Simulation summary

HSE run on BeWO4 in F-43m finished: formation energy from the elements = -2.38 eV atom⁻¹
HSE run on Cr₂Fe₃Cu₅S₁₀ in #1 finished: net spin moment = 0.00 μB/atom
r2SCANh run on zinc-blende ZnS in #216 finished: calculated smallest valence-to-conduction band separation at the same k-point = 3.37 eV, crystallographic density D_x = 4.13 g/cm³, signed distance to the hull of all other phases (positive above) = -620 meV atom⁻¹; vs observed: band gap 3.54 eV (zincblende, 300 K, direct), density 4.102 g/cm³ (β, cubic)
r²SCAN run on CuCo₂Zr₆ in #140, no spin finished: incompressibility = 120 GPa
r²SCAN run on Cd₂BaAs₂ in #139 finished: formation energy from the elements = -0.74 eV atom⁻¹
r2SCAN+rVV10 run on Mg₈O₉H₂ in #166 finished: formation energy from the elements = -2.72 eV atom⁻¹
r2SCAN+rVV10 run on PaRbS₃ in #221 finished: formation energy from the elements = -1.80 eV atom⁻¹
r²SCAN run on MoCr₂RbO₈ in #156 finished: crystallographic density D_x = 3.45 g/cm³, signed distance to the hull of all other phases (positive above) = 15 meV atom⁻¹, atomisation energy per atom = 5.15 eV atom⁻¹
HSE run on GeAs₄Te₇ in #164 finished: calculated E_g = 0.42 eV
GGA-PBE run on barium chromate in #88 finished: formation energy from the elements = -2.42 eV atom⁻¹; vs observed: BaCrO4 (Pnma): formation enthalpy -2.4667 eV/atom (298 K)
HSE run on tetradymite-type Sb₂Te₂Se finished: calculated smallest valence-to-conduction band separation at the same k-point = 0.35 eV; vs observed: band gap 0.34 eV (296 K, optical transmission)
PBEsol against the same mixture run on Os₂ReTa₂Zr in #123, compare: mixture finished: PBEsol energy relative to the mixture of competing phases = 24 meV atom⁻¹
r²SCAN run on MoCrC in Pna21 finished: incompressibility = 223 GPa
r2SCAN+U run on CrMnO₃ in #33 finished: largest atomic magnetic moment = 3.46 μB
r²SCAN run on Mn₂CsN₂ in #139 finished: crystallographic density D_x = 5.26 g/cm³, atomisation energy per atom = 3.79 eV atom⁻¹, density of states at the Fermi level = 0.902 per eV per atom
r²SCAN run on LiHB₂O₄ in #4 finished: net spin moment = 0.00 μB/atom